According to DFT-PBEsol, monoclinic Al4TeSeS2 (Pm) has a calculated bandgap energy of 1.55 eV. According to MACE-MPA-0 (machine-learned potential), tetragonal Ba2YCu3O8 (P4/mmm) has a V/N of 12.9 A^3/atom. According to DFT-PBEsol, tetragonal ordered Hf0.75Zr0.25O2 (P-42m) (biaxially strained by -3.6% in the (001) plane) has a lattice parameter along the a axis of 4.854 Å, a c lattice constant of 5.242 Å, a mass density of 10.15 g/cm^3, a mean distance to the closest neighbouring atom of 2.022 Å, a shortest Zr–X distance (X in the first shell) of 2.041 Å and a distance from Zr to its farthest first-shell neighbor of 2.041 Å. According to DFT-PBEsol, a sheet of FeSe (-1% biaxial strain in its plane) (remark: doubtful; without LO-TO splitting) has a highest optical phonon frequency at Γ of 355 cm-1. According to DFT (LDA), AlSb (under 3 GPa pressure) has a V/N of 27.5 A^3/atom. When AlSb (F-43m) at ambient pressure is measured, the volume is 28.86 Å³/atom (diffraction). According to DFT (r2SCAN), monoclinic BaPbHf2O6 (Cm) has a mass density of 9.159 g/cm^3, a mean distance to the closest neighbouring atom of 2.167 Å, a lattice parameter along the a axis of 5.927 Å, a cell length b of 5.872 Å, a c lattice constant of 8.310 Å and a lattice angle β of the conventional cell of 90.00 °. At the DFT-PBEsol level, trigonal ordered Ga0.5Al0.5P (P3m1) ([11-20] axis strained uniaxially by -1%) shows a static dielectric constant ε_0 of 11.5. According to PBE+D3, orthorhombic BaIn2Al2 (Imm2) has a D(E) averaged from about 0.2 eV below to about 0.2 eV above E_F of 0.267 states/eV per atom. According to DFT-PBEsol, NbWO4 (Cmmm) (+3.6% biaxial strain in the (001) plane) has a D(E) averaged from about 0.2 eV below to about 0.2 eV above E_F of 0.493 states/eV per atom, an E_strained − E_unstrained of 48.56 meV per atom and an avg. in-plane stress (+ = tension) of 18.64 GPa. According to DFT-PBEsol, GeSi2C3 (P3m1) has a B_0 of 211 GPa. According to DFT-PBE, hexagonal YAuO2 (P6_3/mmc) (biaxially strained by -1.5% in the (0001) plane) has a lattice strain Δd/d_0 of the (0001) planes of 1.002 %. At the DFT (r2SCAN) level, cubic K2SeBr6 (Fm-3m) shows a lattice parameter along the a axis of 10.49 Å, a mass density of 3.662 g/cm^3, a mean distance to the closest neighbouring atom of 2.830 Å, a shortest K–X distance (X in the first shell) of 3.709 Å and a distance from K to its farthest first-shell neighbor of 3.709 Å. Experiment gives K2SeBr6 (Fm-3m) a = 10.36 Å (K2PtCl6 type). According to DFT (r2SCAN), rhombohedral InPO3 (R3m) (remark: doubtful: it includes the strain energy of another functional's geometry) has a ΔH_f of -1.76 eV per atom. According to revPBE, CsCl-type CaTl (Pm-3m) has a calculated bandgap energy of 0.00 eV. According to DFT-PBEsol, Hf4CN2 (I4/mmm) has a D(E) averaged from about 0.4 eV below to about 0.4 eV above E_F of 0.421 states/eV per atom and a relative energy vs. I-4m2 ordering of -20.24 meV per atom. At the rev-vdW-DF2 level, orthorhombic WSnSe4 (Pmn2_1) (under 2 GPa pressure) shows a D(E) averaged from about 0.4 eV below to about 0.4 eV above E_F of 0.429 states/eV per atom. According to rev-vdW-DF2, tetragonal ZrTl (P4/nmm) has a D(E) averaged from about 0.2 eV below to about 0.2 eV above E_F of 1.177 states/eV per atom and a mean Fermi speed of 3.112 10⁵ m/s. At the DFT (LDA) level, Pt5NiGe2Si2 (Cm) (-1% biaxial strain in the (001) plane) shows a V/N of 14.4 A^3/atom. At the DFT-PBEsol level, antiperovskite Ca3PbO (Pm-3m) shows a V/N of 22.2 A^3/atom. When it is measured, the volume is 22.77 Å³/atom (diffraction). According to WC, hexagonal MoP (P6_3/mmc) (wurtzite starting geometry) (remark: doubtful: it includes the strain energy of another functional's geometry) has an energy per atom referenced to the WC-type structure of 663.2 meV per atom. According to DFT-PBE, rhombohedral Sb ([1-100] axis strained uniaxially by -1.5%) (remark: without LO-TO splitting) has a highest optical phonon frequency at Γ of 147 cm-1. Experimentally, unstrained Sb (R-3m) has a highest zone-centre phonon of 150.8 cm⁻¹ (single crystal, 290 K, femtosecond pump-probe reflectivity). At the DFT (r2SCAN) level, orthorhombic HfVO4 (Cmmm) (+2.25% [001] uniaxial strain, lateral dimensions fixed) shows a calculated bandgap energy of 0.26 eV. At the DFT-PBE level, Zr2Cd (I4/mmm) shows a D(E) averaged from about 0.2 eV below to about 0.2 eV above E_F of 0.842 states/eV per atom and a mean Fermi speed of 3.435 10⁵ m/s. At the PBE+U level, monoclinic HgCrV3O10 (C2/m) shows a lattice parameter along the a axis of 22.97 Å, a cell length b of 3.699 Å, a c lattice constant of 9.815 Å and a lattice angle β of the conventional cell of 92.90 °.